{"compound": "Zn41Sr21Si3P40", "space_group": "P3", "method": "LAK", "density [g/cc]": 4.35, "energy relative to competing phases [meV/atom]": 17}
{"compound": "NiAs-type MgTe", "space_group": "P63/mmc", "method": "r2SCAN+rVV10", "density [g/cc]": 4.85, "energy relative to competing phases [meV/atom]": 23, "cohesive energy [eV atom⁻¹]": 3.17, "experiment": "MgTe (phase not stated): cohesive energy 2.96 eV per atom (heats of formation); MgTe (wurtzite, P63mc): density 3.85 g/cm³"}
{"compound": "Os2ThP2", "space_group": "P4/nmm", "method": "r2SCAN+rVV10", "density [g/cc]": 13.49, "energy relative to competing phases [meV/atom]": 22, "cohesive energy [eV atom⁻¹]": 7.01, "electronic density of states at the Fermi level N(E_F) [per eV per atom]": 0.50}
{"compound": "RbMo26Bi4", "space_group": "P4/mmm", "method": "r2SCAN", "total magnetic moment per atom [μ_B/atom]": 0.00}
{"compound": "Al2RuLi", "space_group": "Fm-3m", "method": "r2SCAN", "total magnetic moment per atom [μ_B/atom]": 0.00}
{"compound": "In2RbCsF6", "space_group": "Pc", "method": "r2SCAN+rVV10", "total magnetic moment per atom [μ_B/atom]": 0.00}
{"compound": "Ni2PtSi6", "space_group": "Immm", "system": "(051) surface, no spin", "method": "LDA", "surface energy per unit area [J m-2]": 1.24}
{"compound": "SnCdLi2S4", "space_group": "C2/m", "system": "(100)-oriented surface", "method": "HSE06, as a correction to r2SCAN+rVV10", "remark": "about 0.7 eV more on a face of like energy", "IP (HSE06, most stable facet) [eV]": 6.31, "E_vac − E_C (HSE06) [eV]": 3.74}
{"compound": "Pt3ThLi2", "space_group": "P6/mmm", "method": "r2SCAN", "V/N [Å^3/atom]": 16.4}
{"compound": "NiAs-type MnAs", "method": "r2SCAN+rVV10", "V/N [Å^3/atom]": 17.1, "experiment": "MnAs (Pnma): volume 16.73 Å³/atom (diffraction)"}
{"compound": "Ta3LaN6", "space_group": "P2_1/m", "method": "r2SCAN", "bulk elastic modulus [GPa]": 209}
{"compound": "NiFe3", "space_group": "P4/nmm", "method": "r2SCAN", "remark": "the magnetic order is undecided", "maximum local magnetic moment [μ_B]": 2.97, "net magnetization [T]": 2.24, "magnitude of the spin polarisation of the Fermi-level density of states [%]": 68, "energetic preference for ferromagnetism over the lowest-lying alternative ordering [meV per magnetic atom]": 4}
{"compound": "Ca2As2O7", "space_group": "C2/c", "method": "an optimally tuned hybrid (PBE-based, with a spin-orbit correction)", "calculated difference between the minimum direct gap and the fundamental gap with the optimally tuned hybrid functional [eV]": 0.00}
{"compound": "FeMnLiO4", "space_group": "P4_122", "system": "(001)-oriented surface, slab: large", "method": "the study of adsorption in HSE06+D4 (starting from r2SCAN's structures)", "energy of adsorption of OH from the D4-corrected HSE06 hybrid functional [eV]": 0.70}
{"compound": "alpha-Bi2O3", "space_group": "P21/c", "method": "a fit to the RPA's screening (on r2SCAN's bands)", "range-separation parameter [Å⁻¹]": 1.29}
{"compound": "Al3Y2La3O12", "space_group": "Ia-3d", "system": "(211)-oriented surface", "method": "PBEsol", "remark": "may be polar", "surface energy per unit area [J m-2]": 1.63}
{"compound": "ScAlO3 perovskite", "space_group": "Pnma", "method": "r2SCAN0", "V/N [Å^3/atom]": 9.1, "experiment": "volume 9.30 Å³/atom (293 K, diffraction)"}
{"compound": "Sc2Ba2O5", "space_group": "Ima2", "method": "HSE06", "calculated minimum vertical gap between the valence and conduction bands [eV]": 4.21, "calculated band gap with SOC [eV]": 4.20}
{"compound": "SnTi16Zn15O48", "space_group": "R3", "method": "r2SCANh", "ΔE_f [eV atom⁻¹]": -2.66}
{"compound": "ZnYCsTe3", "space_group": "Cmcm", "system": "(100)-oriented surface, atoms: as cut", "method": "r2SCAN+rVV10", "semilocal IP [eV]": 4.40, "semilocal EA [eV]": 2.79}
{"compound": "Re2MoC", "space_group": "P3m1", "method": "r2SCAN", "total magnetic moment per atom [μ_B/atom]": 0.00}
{"compound": "Sr2PN3", "space_group": "Cmce", "method": "HSE06", "calculated bandgap energy [eV]": 3.42}
{"compound": "ZnHgSeS", "space_group": "R3m", "system": "interstitial hydrogen", "method": "r2SCAN, against HSE06's band edges", "H⁺ interstitial formation energy at the valence band edge [eV]": 0.26}
{"compound": "orthorhombic CaGeO3 perovskite", "method": "r2SCAN", "V/N [Å^3/atom]": 10.4, "experiment": "volume 10.32 Å³/atom (diffraction)"}
{"compound": "Ga9Pt2Y3", "space_group": "Immm", "method": "r2SCAN", "bulk elastic modulus [GPa]": 99}
{"compound": "ReRuAlSi2", "space_group": "I4mm", "method": "r2SCAN, quasi-harmonic to first order", "α_V/3 at 300 K (r2SCAN) [×10⁻⁶ K⁻¹]": 6.7, "mean α_L (r²SCAN, 300–1000 K) [×10⁻⁶ K⁻¹]": 7.4, "average Grüneisen parameter at 300 K (r2SCAN)": 1.70, "r2SCAN thermal pressure coefficient at 300 K [MPa/K]": 4.56, "coefficient of thermal expansion α_a in the a direction at 300 K calculated with r2SCAN [×10⁻⁶ K⁻¹]": 6.7, "r2SCAN lattice thermal expansion coefficient (1/b)(db/dT) at 300 K [×10⁻⁶ K⁻¹]": 6.7}
{"compound": "Mg12Sb3AsN4", "space_group": "P4/mmm", "method": "r2SCAN+rVV10", "density [g/cc]": 4.11, "energy relative to competing phases [meV/atom]": 3, "cohesive energy [eV atom⁻¹]": 3.44}
{"compound": "HgCl2", "space_group": "P4_2/mnm", "method": "HSE06", "calculated bandgap energy [eV]": 3.29, "experiment": "HgCl2 (Pnma): band gap 4.4 eV"}
{"compound": "SnMg26As18", "space_group": "R-3m", "method": "r2SCAN+rVV10", "shear modulus [GPa]": 28, "Young's modulus of elasticity [GPa]": 73}
{"compound": "RhCu12Ga3", "space_group": "P4/mmm", "method": "r2SCAN", "ΔE_f [eV atom⁻¹]": -0.12}
{"compound": "SnTe", "space_group": "Pnma", "method": "r2SCAN", "shear modulus [GPa]": 12, "Young's modulus of elasticity [GPa]": 31, "experiment": "SnTe (Fm-3m): shear modulus 20.8 GPa (isotropic average of measured elastic constants), Young's modulus 51.2 GPa (ultrasonic pulse echo)"}
{"compound": "Ta12BaS8", "space_group": "C2", "method": "r2SCAN", "bulk elastic modulus [GPa]": 74}